Calculated properties

When C1 Pb1 Y2 (P6₃/mmc) (at the lattice parameters of Y₂SnC) is calculated with PBEsol, the stiffness matrix element C33 is 164.4 GPa, the stiffness matrix element C44 is 49.11 GPa, the polycrystalline Poisson's ratio ν (Hill average) is 0.253, the longitudinal sound velocity vl (polycrystalline) is 4.574 km s⁻¹, the shear sound speed (polycrystalline) is 2.631 km s⁻¹ and the θD from elastic constants is 311.4 K.
We ran SCAN on ordered In₀.₂Al₀.₈As₀.₈Sb₀.₂ (I4̄m2) (at the lattice parameters of GaAl₄As₄Sb) and found that its CBM effective mass is 0.17 mₑ.
When ordered Ga₀.₈Al₀.₂P₀.₆As₀.₄ (Imm2) is calculated with SCAN, the theoretical lowest direct bandgap is 1.607 eV.
In the lab, Br1 O2 U1 (Cmcm) shows a volume of 20.63 Å³/atom (diffraction). We ran HSE06+D3(BJ) on Br1 O2 U1 (Cmcm) and found that its mean atomic volume is 20.0 A^3/atom.
When C4 Mn1 N6 (P4₂/mnm) is calculated with r2SCAN (remark: not the ground state), the magnetic moment is 0.45 μB per atom.
When O8 Pb2 Zr3 (C2/m) ((010) biaxial strain, ε∥ = +1.5%, ε⊥ = 0) is calculated with HSE06, the theoretical lowest direct bandgap is 4.744 eV, the strain-induced change in total energy is 2.340 meV per atom and the average in-plane stress (tensile positive) is 1.842 GPa.
We ran PBEsol on Au1 Pd3 (Cmmm) (at p = 3 GPa) and found that its D(E) averaged from about 0.2 eV below to about 0.2 eV above EF is 1.468 states/eV per atom and its avg. Fermi velocity vF is 2.807 10⁵ m/s.
We ran PBEsol+DMFT on Ba1 Cu2 O3 (Cmmm) and found that its theoretical VBM–CBM gap is 1.11 eV.
When Al3 Ir3 Si1 (R3̄m) (at the lattice parameters of Co₃Al₃Si) is calculated with r2SCAN, the D(E) averaged from about 0.2 eV below to about 0.2 eV above EF is 0.341 states/eV per atom, the Voigt–Reuss–Hill shear modulus is 162.1 GPa, the Young's modulus (Voigt–Reuss–Hill average) is 431.3 GPa, the stiffness matrix element C11 is 690.1 GPa, the stiffness matrix element C12 is 337.4 GPa and the stiffness matrix element C13 is 274.3 GPa.
We ran HSE06 on double perovskite Cs₂NaScCl₆ (remark: doubtful) and found that its CBM effective mass is 2.60 mₑ.
When As1 In3 P2 (I4̄m2) is calculated with PBEsol, the mean atomic volume is 26.3 A^3/atom.
When Ca3Cu3Ga6Sn2Si (C2) is calculated with mBEEF, the D(E) averaged from about 0.4 eV below to about 0.4 eV above EF is 0.239 states/eV per atom.
We ran PBEsol on Co3 Ga2 In2 (R3̄m) and found that its formation energy is -0.05 eV atom⁻¹.
When Si4Ge3Sn (Cmm2) is calculated with PBEsol, the formation energy is 0.06 eV atom⁻¹.
When C10H6Br2AgI4N2 (P-1) is calculated with HSE06+D3(BJ) (remark: doubtful: a missing or small moment may come from starting with too little spin, or none), the D(E) averaged from about 0.4 eV below to about 0.4 eV above EF is 0.112 states/eV per atom.
When Nb1 S1 Se1 (P3̄m1) (P3̄m1 ordering, 25% unlike pairs) is calculated with MS0, the theoretical VBM–CBM gap is 0.00 eV.
We ran HSE06 on Ni9 Sn2 Zn1 (P4/mmm) (remark: doubtful) and found that its mean atomic volume is 12.4 A^3/atom.
We ran r2SCAN on Pd3 V2 (I4/mmm) and found that its formation energy is -0.23 eV atom⁻¹.
We ran RPA@r²SCAN on ScSF (Pmmn) and found that its formation energy is -2.98 eV atom⁻¹.
We ran LDA on Ag2 Cd3 Y2 (C2/m) (remark: doubtful: it includes the strain energy of another functional's geometry) and found that its formation energy is -0.33 eV atom⁻¹.
When C₁₀H₄Br₄N₂ (Cc) is calculated with LDA, the theoretical VBM–CBM gap is 3.05 eV.
We ran HSE06+D3 on NOClF4 (I4cm) (at 1 GPa) and found that its theoretical VBM–CBM gap is 3.74 eV.
When Ti4W5 (I4/mmm) is calculated with EAM (force field), the Voigt–Reuss–Hill shear modulus is 86.23 GPa, the Young's modulus (Voigt–Reuss–Hill average) is 224.6 GPa, the stiffness matrix element C11 is 243.9 GPa, the stiffness matrix element C12 is 166.3 GPa, the stiffness matrix element C13 is 142.9 GPa and the stiffness matrix element C33 is 318.0 GPa.
We ran r2SCAN on F6 Hf1 Nb1 (Fm3̄m) (+0.5% equibiaxial strain in (111)) and found that its a-axis lattice constant is 8.280 Å, its mass per unit volume is 4.510 g/cm^3, its nearest-neighbor distance averaged over all atoms is 2.026 Å, its shortest center-to-vertex distance in the F coordination polyhedron is 2.011 Å, its distance from F to its farthest first-shell neighbor is 2.129 Å and its ε⊥ (normal to the (111) plane) is -1.043 %.